Compound & Symmetry & System & experiment & Theory & Remark & Result \\
\hline
C20H8S2 & P21/c, #14 & at 4.5 GPa & - & SCC-DFTB+LJ (tight binding) & - & electron effective mass 5.06 m₀ \\
GePtO4 & I41md, #109 & - & - & SCAN & - & electron effective mass 0.46 m₀ \\
rhombohedral perovskite BiAlO3 & - & -1.2% uniaxial strain along [11-20] & - & DFT-r2SCAN & - & average volume per atom 11.0 Å³ per atom \\
TlCu2InCl6 & R-3, #148 & -0.75% uniaxial strain along [11-20] & - & DFT-HSE06 & - & average volume per atom 28.5 Å³ per atom \\
Rb2LiCrI6 & P-3m1, #164 & - & - & DFT-PBEsol & without LO-TO splitting & highest-frequency Γ mode without LO–TO splitting 281 cm-1 \\
Pd2TeSeS2 & P1 & +1% biaxial strain in the (001) plane & - & DFT-r2SCAN & - & lattice parameter along the a axis 8.271 angstrom; lattice parameter b 8.274 angstrom; length of lattice vector c 9.947 angstrom; crystallographic density D_x 5.798 g cm⁻³; ⟨d_NN⟩ 2.342 angstrom; minimum first-shell distance around Te 2.434 angstrom \\
ordered In0.6Al0.4P0.6As0.4 & R3m, #160 & - & - & GFN1-xTB (tight binding) & - & average volume per atom 24.5 Å³ per atom \\
CoCu7 & P-6m2 & - & - & OFR2 & doubtful: it includes the strain energy of another functional's geometry & formation energy per atom 0.10 eV atom⁻¹ \\
Al7N2P5 & I-4m2, #119 & on the lattice of Ga7N2P5 & - & DFT-PBEsol & doubtful & hole effective mass (harmonic mean over directions) 0.362 m₀ \\
NbSnPtS6 & P3m1, #156 & - & - & DFT-HSE06 & doubtful: it includes the strain energy of another functional's geometry & formation energy per atom -0.61 eV atom⁻¹ \\
Mg3Cd2ZnS6 & P3m1, #156 & - & - & DFT-r2SCAN & - & lowest optical-branch frequency at the BZ center (negative for an imaginary mode) 30.59 cm-1 \\
ordered Cs0.75Na0.25Te & Immm, #71 & -0.8% uniaxial strain along [001] & - & DFT-HSE06 & - & calculated minimum direct energy gap 1.568 eV; energy relative to the unstrained structure 0.255 meV atom⁻¹; σ (uniaxial, tension positive) -0.170 GPa \\
Ta3Pb3C4Ge2 & Pmm2, #25 & - & - & DFT-PBEsol & - & density of states within about 0.4 eV of the Fermi energy 0.547 states/eV per atom \\
ordered Mg0.25Cd0.25Zn0.5Se0.5S0.5 & Cm, #8 & - & - & DFT-HSE06 & - & electron effective mass 0.17 m₀ \\
WHfO4 & P213, #198 & - & - & PET-OMat-S (machine-learned potential) & - & arithmetic mean of the Voigt and Reuss shear moduli 25.36 GPa; Hill Young's modulus E_H 27.55 GPa; elastic constant C11 30.80 GPa; elastic constant C12 -8.20 GPa; elastic constant C44 30.24 GPa; Poisson's ratio (Hill) -0.457 \\
ilmenite-type calcium stannate & - & - & volume = 13.29 Å³/atom (diffraction) & AM05 & - & average volume per atom 13.7 Å³ per atom \\
Fe5Sn & P-3m1 & -1.5% biaxial strain in the (0001) plane & - & DFT-PBEsol & - & net spin moment 1.83 μ_B/atom \\
ordered Zr0.5Ti3.5AuAg & I4mm, #107 & +2.25% biaxial strain in the (001) plane & - & EAM (force field) & doubtful: it relaxed to a cell whose proportions differ from the given one's by over 8% & average volume per atom 18.6 Å³ per atom \\
Co2NiCu3Sn2 & Pm & -0.5% uniaxial strain along [001] & - & SOGGA11 & - & net spin moment 0.18 μ_B/atom \\
rock-salt niobium carbide & - & - & band gap = 0 eV (a metal, no gap) & DFT-HSE06 & - & calculated band-gap energy 0.00 eV \\
Y4InGaN2 & P-6m2 & - & - & r2SCAN+SOC & - & density of states within about 0.2 eV of the Fermi energy 0.505 states/eV per atom \\
Pt3ZrTeSe7 & P3m1 & +3% uniaxial strain along [11-20] & - & r2SCAN+D3(BJ) & - & density of states within about 0.4 eV of the Fermi energy 0.263 states/eV per atom; energy relative to the unstrained structure 7.362 meV atom⁻¹; σ (uniaxial, tension positive) 3.427 GPa \\
ZrAgAl & P-62m, #189 & - & - & DFT-r2SCAN & - & elastic constant C33 174.6 GPa; elastic constant C44 76.41 GPa; Poisson's ratio (Hill) 0.292; polycrystalline longitudinal sound velocity 5.465 km s⁻¹; transverse wave speed c_T in a polycrystalline solid 2.960 km s⁻¹; Debye temperature Θ_D from the average sound velocity 370.5 K \\
Al3N2P & Cmc21, #36 & - & - & PET-OMAD-S (machine-learned potential) & without LO-TO splitting & highest-frequency Γ mode without LO–TO splitting 673 cm-1 \\